Simulation summary

According to DFT-HSE06, Ca2CoCuO4 [Cmmm] (remark: doubtful) has a net moment of 0.2 μB per atom.
At the DFT-PBEsol level, the (010) face of Co3NiCu3 [Imm2] (5.2 Å film) shows a net moment of 0.8 μB per atom.
According to DFT-PBEsol, vanadium disulfide (VS2) [R3m] has a net moment of 0.3 μB per atom.
At the HSE12 level, the (001) face of CoI2O6 [P2_1] (9.3 Å film) shows a net moment of 0.3 μB per atom.
According to HSEsol, ScMnRuSi2 [I-4m2] has a net moment of 0.6 μB per atom.
At the HSEsol level, a slab model of the (110) surface of RuCo2Al (about 8 Å thick, with Pt for the outermost Al) shows a net moment of 1.5 μB per atom.
According to PBEsol+U, CmCdO2 [P4/mmm] has a net moment of 1.8 μB per atom.
According to DFT-HSE06, FeIrPt6 [I4/mmm] has a net moment of 0.7 μB per atom.
At the optB88-vdW level, Ti3Mo2Co [P4/mmm] shows a net moment of 0.0 μB per atom.
At the r2SCAN+rVV10 level, the (101) face of Fe2PtPdNi2 [P4/mmm] (10.2 Å film) shows a net moment of 1.4 μB per atom.
At the HSEsol level, a slab model of the (11-20) surface of LiCrSe2 (about 7 Å thick ({110} on the underlying cubic axes), with K for the outermost Li) shows a net moment of 0.8 μB per atom.
According to DFT-PBEsol, the (11-20) face of Co2NiAl3 [P3m1] (8.1 Å film) has a net moment of 0.4 μB per atom.
At the DFT-PBEsol level, the (110) face of MgVO3 [Cmcm] (9.3 Å film) shows a net moment of 0.2 μB per atom.
At the PBEsol+U+SOC level, TbRu2P2 [I4/mmm] shows a net moment of 1.2 μB per atom.
According to DFT-r2SCAN, the (10-10) face of Cr2Al [P-3m1] (10.5 Å film) (remark: doubtful) has a net moment of 0.7 μB per atom.
At the DFT-PBEsol level, the (100) face of VSiSb [P4/nmm] (8.8 Å film) shows a net moment of 0.1 μB per atom.
At the vdW-DF-C09 level, the (100) face of Rh4Ni3Ge [I4/mmm] (3.8 Å film) shows a net moment of 0.6 μB per atom.
At the DFT-r2SCAN level, the (001) face of PdNi [C2/m] (4.3 Å film) shows a net moment of 0.6 μB per atom.
At the PBEsol+U level, double perovskite Ca2FeOsO6 [P21/c] shows a net moment of 0.7 μB per atom.
According to DFT-r2SCAN, the (010) face of CaMnF6 [C2/m] (8.6 Å film) has a net moment of 0.4 μB per atom.
According to DFT-r2SCAN, the (100) face of Ru2Co3 [C2/m] (10.9 Å film) has a net moment of 1.6 μB per atom.
According to DFT-r2SCAN, the (110) face of Hf2ZrCo3 [P4/mmm] (8.8 Å film) (remark: doubtful) has a net moment of 0.2 μB per atom.
According to optB86b-vdW, a sheet of VPdTe4 [Cm] (2 layers) has a net moment of 0.1 μB per atom.
According to DFT-PBEsol, the (001) face of VMo [Fd-3m] (10.6 Å film) (remark: doubtful) has a net moment of 0.3 μB per atom.
At the PBEsol+SOC level, the (100) face of Co2WSi2 [I4/mmm] (3.5 Å film) shows a net moment of 0.4 μB per atom.
According to DFT-r2SCAN, D03 Fe3Ni has a net moment of 2.4 μB per atom.
At the DFT-HSE06 level, the (100) surface of CoNi3Cu2 [Pmn21] (4.9 Å film) shows a net moment of 0.8 μB per atom.
According to BEEF-vdW, U2Ni2Sn [P4/mbm] has a net moment of 0.4 μB per atom.
According to DFT (LDA), the (001) surface of MnAsSe [P21/c] (10.7 Å film) has a net moment of 0.3 μB per atom.
At the optPBE-vdW level, the (010) face of Ti3MoCo2Si3 [Amm2] (5.4 Å film) shows a net moment of 0.1 μB per atom.
According to LDA+SOC, UCoAs2 [P4/nmm] (remark: doubtful) has a net moment of 0.0 μB per atom. Experiment gives it a saturation moment per atom of 0.45 μB.
At the DFT-r2SCAN level, the (100) face of BaMnAs2O8 [C2/m] (12.1 Å film) (remark: not the ground state) shows a net moment of 0.1 μB per atom.